First-principles data

crystal  symmetry  system  theory  remark  result  experiment
Ba2AgAlS4  P-1  -  HSE06  -  theoretical smallest valence-to-conduction band separation at the same k-point 3.50 eV  -
PbTiSiO5  Fmmm  -  r2SCAN  -  theoretical bandgap 3.01 eV  -
copper aluminum fluoride CuAlF$_{5}$  #47  -  r2SCAN  -  net spin moment 0.00 μ_B/atom  -
cesium potassium beryllium phosphide Cs$_{2}$K$_{2}$BeP$_{2}$  #166  -  LAK  -  ΔE$_{f}$ -0.51 eV/atom  -
Be4Ni2N3  P-3m1  -  PBE  -  net spin moment 0.22 μ_B/atom  -
manganese cobalt tin silicide Mn$_{2}$Co$_{4}$SnSi  #123  -  PBE  -  mean atomic volume 12.3 A^3/atom  -
ScZn$_{2}$ intermetallic  #191  -  PBE  -  G 51.3 GPa; E 126 GPa  -
lead zirconium fluoride Pb$_{3}$ZrF$_{10}$  #63  -  PBE0  -  mean atomic volume 14.7 A^3/atom  volume 14.49 Å³/atom (diffraction)
potassium silver fluoride KAg$_{4}$F$_{3}$  #164  -  the learned potential PET-MAD, at its own relaxed structure and not DFT's  -  V$_{0}$ (MLIP-relaxed structure) 18.42 A^3/atom; ML-potential energy of formation for structures optimised with the same potential -1.329 eV/atom; MLIP energy above competing phases (MLIP-relaxed structures) 48 meV atom⁻¹  -
actinium cobalt manganese oxide Ac$_{2}$CoMnO$_{6}$  #12  -  r2SCAN+U fit to orders, mean field  -  Curie temperature T$_{C}$ in the mean-field approximation (energy-mapping method) 483 K  -
radium yttrium tantalum oxide Ra$_{2}$YTaO$_{6}$  #225  -  r2SCAN  -  net spin moment 0.00 μ_B/atom  -
Mn$_{2}$FeGa intermetallic  #63  -  r2SCAN  the magnetic order is undecided  net spin moment 2.23 μ_B/atom  Mn2FeGa (tetragonal Heusler (D0_22-type), I4/mmm): saturation moment per atom 0.1775 μB (5 K, magnetometry)
silver copper fluoride Ag$_{3}$CuF$_{6}$  #225  -  r2SCAN  -  maximum magnetic moment on an individual atom 1.00 μ_B; J$_{s}$ 0.00 T; ferromagnetic stabilization energy relative to the lowest competing magnetic order -64 meV per magnetic atom  -
Fe$_{2}$SbF$_{9}$  #5  -  PBE  -  ΔE$_{f}$ -2.18 eV/atom  -
Ruddlesden–Popper K$_{2}$NiF$_{4}$  -  transition: Néel  PBE force theorem  -  paramagnetic Curie temperature θ$_{p}$ (force theorem) -485 K; force-theorem magnon bandwidth 175 meV; spin-wave velocity c from force-theorem calculations 75.4 km/s  -
barium lanthanum tantalum oxide Ba$_{2}$LaTaO$_{6}$  #225  -  HSE06  -  mean atomic volume 16.4 A^3/atom  -
elpasolite (K$_{2}$NaAlF$_{6}$)  -  -  G0W0 with the Bethe-Salpeter equation (from r2SCAN)  -  theoretical optical gap E$_{opt}$ from G_0W_0 plus the Bethe-Salpeter equation 10.79 eV; energy of the lowest-lying direct excitonic state at the G₀W₀+BSE level 10.79 eV; theoretical E$_{b}$ of the optical-gap exciton 1.59 eV  -
hexagonal Ge2Sb2Te5  P-3m1  -  r2SCAN+rVV10  -  volumetric mass density 6.34 g/cc; energy relative to competing phases 6 meV atom⁻¹; E$_{coh}$ 3.00 eV/atom  density 6.441 g/cm³ (trigonal, X-ray density)
cubic K$_{2}$ReBr$_{6}$  -  transition: Néel  r2SCAN+rVV10 fit to orders  -  Weiss constant from a fit to ordered spin states -125 K; magnon band width W$_{mag}$ (fit to spin configurations) 14 meV; magnon speed from a fit to the energies of magnetic configurations 11.2 km/s  Curie-Weiss temperature -80 K
CoScO$_{3}$ perovskite  -  -  r2SCAN+U  -  mean atomic volume 9.3 A^3/atom  -
MnIBr  #156  -  r2SCAN+rVV10  -  volumetric mass density 4.85 g/cc; energy relative to competing phases 18 meV atom⁻¹; E$_{coh}$ 3.13 eV/atom  -
Y$_{2}$V$_{2}$O$_{3}$Se$_{2}$  #139  -  r2SCAN  -  mean atomic volume 15.8 A^3/atom  -
sodium cobalt iodide Na$_{2}$Co$_{5}$I$_{12}$  #10  -  r2SCAN+U  -  volumetric mass density 4.71 g/cc; energy relative to competing phases 28 meV atom⁻¹  -
Ti$_{2}$HgCBi$_{2}$  #194  -  r2SCAN  -  mean atomic volume 21.5 A^3/atom  -
iron osmium oxide FeOs$_{2}$O$_{6}$  #136  -  r2SCAN+U  -  net spin moment 0.00 μ_B/atom  -
cesium zinc beryllium selenide Cs$_{2}$Zn$_{2}$BeSe$_{4}$  #21  -  r2SCAN+rVV10  -  mean atomic volume 27.1 A^3/atom  -
manganese indium oxide MnInO$_{3}$  #62  -  r2SCAN+rVV10  -  ΔE$_{f}$ -1.98 eV/atom  -
rhenium iron boride Re$_{2}$FeB$_{2}$  #71  non-spin-polarized  r2SCAN  -  mean atomic volume 9.8 A^3/atom  -
lithium zinc vanadate  I-4, tetragonal  -  r2SCAN  -  net spin moment 0.00 μ_B/atom  -
magnesium beryllium boride MgBe$_{4}$B$_{3}$  #123  -  r2SCAN  -  volumetric mass density 2.25 g/cc; E$_{coh}$ 4.44 eV/atom; DOS at the Fermi level 0.20 per eV per atom  -
sodium lithium phosphide NaLi$_{2}$P  #225  -  r2SCAN+rVV10  -  net spin moment 0.00 μ_B/atom  -
rhodium antimonide RhSb$_{3}$  #204  -  r2SCAN+rVV10  -  bulk elastic modulus 102 GPa  bulk modulus 95 GPa (skutterudite)